Calculated properties

crystal  symmetry  system  theory  result  expt.
orthorhombic Cd1 O8 Sn2 Zn3  Imm2  -  DFT (PBEsol)  a-axis length 6.107 angstrom; lattice constant b 6.334 angstrom; c-axis length 8.881 angstrom; theoretical density 6.516 g/cm^3; mean NN distance 2.056 angstrom  -
chalcopyrite beryllium silicon nitride  -  -  DFT (PBEsol)  a-axis length 4.051 angstrom; c-axis length 8.130 angstrom; theoretical density 3.241 g/cm^3; mean NN distance 1.752 angstrom; minimum first-shell coordination distance d_min of Be 1.765 angstrom; distance from Be to its farthest first-shell neighbor 1.765 angstrom  BeSiN2 (wurtzite, P63mc): density = 3.24 g/cm³ (calculated from lattice parameters, X-ray)
monoclinic Ge2 Hf1 O8 Ti1  Pm  +1.6% [010] uniaxial strain  DFT (PBEsol)  a-axis length 6.017 angstrom; lattice constant b 3.838 angstrom; c-axis length 8.798 angstrom; theoretical density 4.083 g/cm^3; mean NN distance 1.814 angstrom; minimum first-shell coordination distance d_min of O 1.744 angstrom  -
SiC  P3m1  -  DFT (PBEsol)  a-axis length 3.082 angstrom; c-axis length 7.833 angstrom; theoretical density 3.101 g/cm^3; mean NN distance 1.796 angstrom  SiC (alpha, wurtzite, P63mc): density = 3.21 g/cm³ (300 K)
rhombohedral As1 Au5  R32  -  DFT (PBEsol)  a-axis length 5.072 angstrom; c-axis length 14.13 angstrom; theoretical density 16.77 g/cm^3; mean NN distance 2.894 angstrom  -
rhombohedral Al2 O6 Sr1 Ti1  R32  at a pressure of 2.5 GPa  DFT (r2SCAN)  a-axis length 5.173 angstrom; c-axis length 12.85 angstrom; theoretical density 4.774 g/cm^3; mean NN distance 1.905 angstrom; minimum first-shell coordination distance d_min of O 1.817 angstrom; distance from O to its farthest first-shell neighbor 1.997 angstrom  -
Sr2AlTaO6  P4/mmm  +0.5% biaxial strain in the (001) plane  DFT (r2SCAN)  a-axis length 3.952 angstrom; c-axis length 7.785 angstrom; theoretical density 6.545 g/cm^3; mean NN distance 2.086 angstrom; minimum first-shell coordination distance d_min of Ta 1.958 angstrom; distance from Ta to its farthest first-shell neighbor 1.976 angstrom  -
La2TiO5  Pnma  +1.6% uniaxial strain along [100]  DFT (r2SCAN)  a-axis length 11.21 angstrom; lattice constant b 3.914 angstrom; c-axis length 11.35 angstrom; theoretical density 5.415 g/cm^3; mean NN distance 2.075 angstrom; minimum first-shell coordination distance d_min of Ti 1.792 angstrom  La2TiO5 (Pnma): a = 10.97, b = 3.93, c = 11.37 Å (diffraction, on the paper's own axes); unstrained La2TiO5 (Pnma): density = 5500 kg/m³
orthorhombic Nb1 Si4 Ti1 V2  Pmmm  under biaxial strain of +2% in the (010) plane  DFT (PBEsol)  a-axis length 3.480 angstrom; lattice constant b 4.195 angstrom; c-axis length 7.610 angstrom; theoretical density 5.306 g/cm^3; mean NN distance 2.542 angstrom; minimum first-shell coordination distance d_min of Nb 2.658 angstrom  -
Zn4S3Se  P3m1  -  DFT (PBEsol)  a-axis length 3.830 angstrom; c-axis length 12.55 angstrom; theoretical density 4.550 g/cm^3; mean NN distance 2.331 angstrom  -
trigonal Mn1 Sb2 Si1  P3m1  under biaxial strain of -1.5% in the (0001) plane  DFT (LDA)  a-axis length 3.892 angstrom; c-axis length 7.563 angstrom; theoretical density 5.465 g/cm^3; mean NN distance 2.547 angstrom; minimum first-shell coordination distance d_min of Mn 2.534 angstrom; distance from Mn to its farthest first-shell neighbor 2.548 angstrom  -
CaSn3O4  Cm  at 2 GPa  rev-vdW-DF2  a-axis length 4.870 angstrom; lattice constant b 4.677 angstrom; c-axis length 11.56 angstrom; theoretical density 5.832 g/cm^3; mean NN distance 2.177 angstrom; average Ca-site bond length (4 nearest neighbors) 2.327 angstrom  -
tetragonal Al2 Co1 Nb1  P4/mmm  ferromagnetic  DFT (PBEsol)  a-axis length 3.839 angstrom; c-axis length 3.824 angstrom; theoretical density 6.064 g/cm^3; mean NN distance 2.709 angstrom  -
tetragonal zirconium(IV) oxide  -  +0.5% [001] uniaxial strain  DFT (PBE)  a-axis length 3.609 angstrom; c-axis length 5.293 angstrom; theoretical density 5.936 g/cm^3; mean NN distance 2.070 angstrom; minimum first-shell coordination distance d_min of O 2.070 angstrom; distance from O to its farthest first-shell neighbor 2.070 angstrom  unstrained ZrO2 (P42/nmc): a = 3.599, c = 5.159 Å (powder X-ray diffraction); unstrained ZrO2 (tetragonal, P42/nmc): density = 6.1 g/cm³ (high-temperature form)
tetragonal Al1 Ga6 In1 N8  P-42m  under biaxial strain of +2.4% in the (001) plane  DFT (PBE)  a-axis length 4.703 angstrom; c-axis length 8.926 angstrom; theoretical density 5.653 g/cm^3; mean NN distance 1.977 angstrom; minimum first-shell coordination distance d_min of N 1.922 angstrom; distance from N to its farthest first-shell neighbor 2.150 angstrom  -
monoclinic Ge3 Ni4 Si1  Pm  -  DFT (PBEsol)  a-axis length 5.249 angstrom; lattice constant b 3.433 angstrom; c-axis length 5.679 angstrom; theoretical density 7.799 g/cm^3; mean NN distance 2.309 angstrom; β (conventional cell) 90.04 °  -
Rb2Fe2ZnO4  C2/c  -  PBE+U  a-axis length 15.60 angstrom; lattice constant b 6.757 angstrom; c-axis length 5.803 angstrom; β (conventional cell) 101.3 °  -
tetragonal Ca2 O6 Sn1 Zr1  P4/mmm  at a pressure of 10 GPa  DFT (PBE)  a-axis length 4.025 angstrom; c-axis length 7.990 angstrom; theoretical density 4.953 g/cm^3; mean NN distance 2.161 angstrom; minimum first-shell coordination distance d_min of Sn 1.975 angstrom; distance from Sn to its farthest first-shell neighbor 2.012 angstrom  -
tetragonal monostrontium ruthenate  I4/mcm  -  DFT (r2SCAN)  a-axis length 5.523 angstrom; c-axis length 7.992 angstrom; theoretical density 6.449 g/cm^3; mean NN distance 2.102 angstrom  SrRuO3 (orthorhombic, Pnma): density = 6.484 g/cm³
hcp elemental thallium  -  under biaxial strain of +1% in the (0001) plane  DFT (PBE)  a-axis length 3.653 angstrom; distance from Tl to its farthest first-shell neighbor 3.653 angstrom  unstrained Tl (hexagonal, P63/mmc): a = 3.45, c = 5.514 Å
orthorhombic Co2 Pd1 Pt1  Pmmm  under biaxial strain of +1.5% in the (001) plane  DFT (PBEsol)  a-axis length 2.679 angstrom; lattice constant b 3.726 angstrom; c-axis length 5.234 angstrom; theoretical density 13.33 g/cm^3; mean NN distance 2.601 angstrom; minimum first-shell coordination distance d_min of Pd 2.617 angstrom  -
cubic Ag1 Lu2 Tl1  Fm-3m  -  DFT (PBEsol)  a-axis length 7.174 angstrom; theoretical density 11.91 g/cm^3; mean NN distance 3.106 angstrom; minimum first-shell coordination distance d_min of Tl 3.106 angstrom; distance from Tl to its farthest first-shell neighbor 3.106 angstrom  -
tetragonal As1 Mn1 Ti4  P4/mcc  -  DFT (PBE)  a-axis length 5.975 angstrom; c-axis length 5.429 angstrom  -
orthorhombic O9 Te2 V2  Fdd2  under biaxial strain of +2% in the (001) plane  DFT (PBE)  a-axis length 7.123 angstrom; lattice constant b 29.63 angstrom; c-axis length 7.168 angstrom; theoretical density 4.400 g/cm^3; mean NN distance 1.790 angstrom; minimum first-shell coordination distance d_min of V 1.622 angstrom  O9 Te2 V2 (Fdd2): a = 6.794, b = 28.01, c = 7.218 Å (diffraction, on the paper's own axes)